DFT results

HfCr2SiC4 (space group P3m1) / HSE12 / volume: 11.3 Å^3/atom
tetragonal KFr<sub>2</sub>SbH<sub>2</sub>F<sub>4</sub> (space group I4/mmm) / r2SCAN+D4 / volume: 21.5 Å^3/atom
tetragonal Cu<sub>4</sub>As (space group I4/m), under uniaxial strain of -2.4% in the [110] direction / PET-OMAD-S (machine-learned potential) / volume: 12.3 Å^3/atom
rhombohedral ordered Zr<sub>0.5</sub>Ti<sub>0.5</sub>As (space group R-3m) / r2SCAN+SOC / volume: 18.8 Å^3/atom
tetragonal MoAuLiSe<sub>4</sub> (space group I-4) / PBEsol / volume: 26.0 Å^3/atom
tetragonal AuV<sub>2</sub>Ti<sub>2</sub> (space group I4/mmm) / HSE06 / volume: 15.2 Å^3/atom
orthorhombic ordered In<sub>0.25</sub>Al<sub>0.75</sub>P<sub>0.5</sub>Sb<sub>0.25</sub>As<sub>0.25</sub> (space group Amm2) / SG4 / volume: 24.0 Å^3/atom
cubic Ru<sub>2</sub>ZrGe (space group Fm-3m) / PET-OMAD-S (machine-learned potential) / volume: 15.0 Å^3/atom
rhombohedral ordered Mg<sub>0.4</sub>Cd<sub>0.6</sub>S (space group R-3m) / PET-MAD-S 1.6 (machine-learned potential) / volume: 19.2 Å^3/atom
trigonal AlPSiS (space group P3m1) / HSE06+D3 / volume: 21.5 Å^3/atom
tetragonal Ru<sub>4</sub>MoSc<sub>3</sub> (space group P4/mmm) / PBEsol / volume: 15.5 Å^3/atom
HfSnSe2Te2 (space group C2/m), +2% biaxial strain in the (100) plane / rVV10 / volume: 30.5 Å^3/atom
KLuIn2Br6 (space group R3) / PBEsol / volume: 36.2 Å^3/atom
rhombohedral Al<sub>6</sub>Si<sub>5</sub> (space group R-3c) / PET-MAD-S 1.6 (machine-learned potential) / volume: 19.2 Å^3/atom
Cd2HgZn3Se6 (space group P3m1) / Stillinger-Weber (force field) / volume: 25.1 Å^3/atom
tetragonal InZrSc (space group I4mm) / r2SCAN+SOC / volume: 22.9 Å^3/atom
cubic strontium difluoride (space group Fm-3m) / PET-MAD-S 1.6 (machine-learned potential) / volume: 16.2 Å^3/atom [expt.: volume = 16.26 Å³/atom (diffraction)]
Sr3As2O8 (space group R-3m) / r2SCAN+D3(BJ)-ATM / volume: 13.8 Å^3/atom
tetragonal ordered Mg<sub>0.5</sub>Hg<sub>0.5</sub>GeAs<sub>2</sub> (space group I-4) / vdW-DF2 / volume: 28.7 Å^3/atom
rhombohedral AlCdSbTe (space group R3m) / PBEsol / volume: 31.4 Å^3/atom
rhombohedral ordered Cd<sub>0.2</sub>Zn<sub>0.8</sub>O (space group R3m), +2% equibiaxial strain in (0001) / r²SCAN / volume: 12.9 Å^3/atom
rhombohedral boron monoselenide (space group R-3m), P = 0.5 GPa / rev-vdW-DF2 / volume: 16.1 Å^3/atom
rhombohedral AlNaS<sub>2</sub> (space group R-3m) / PET-MAD-S 1.6 (machine-learned potential) / volume: 21.5 Å^3/atom
trigonal Al<sub>4</sub>In<sub>2</sub>P<sub>3</sub>As<sub>3</sub> (space group P3m1), +1% equibiaxial strain in (0001) / HSE06 / volume: 23.7 Å^3/atom
rhombohedral MgNa<sub>2</sub>C<sub>2</sub>O<sub>6</sub> (space group R-3m) / MACE-MPA-0 (machine-learned potential) / volume: 11.2 Å^3/atom [expt.: MgNa2C2O6 (R-3): volume = 10.54 Å³/atom (diffraction)]
orthorhombic SnSi<sub>5</sub> (space group Imm2) / SCAN+rVV10 / volume: 21.9 Å^3/atom
monoclinic ordered RuAl<sub>1.75</sub>In<sub>1.25</sub> (space group Cm) / r²SCAN / volume: 19.1 Å^3/atom
chalcopyrite cadmium tin diarsenide, under uniaxial strain of +3% in the [110] direction / r2SCAN+D3(BJ) / volume: 28.2 Å^3/atom
tetragonal germanous oxide (space group P4/nmm) / rVV10 / volume: 15.0 Å^3/atom
Hf2Pt3Al (space group R-3m) / PBEsol / volume: 16.6 Å^3/atom
tetragonal CoNiZr<sub>4</sub> (space group I422) / r²SCAN / volume: 18.2 Å^3/atom
rhombohedral ZnPSe<sub>3</sub> (space group R-3) / vdW-DF2 / volume: 26.1 Å^3/atom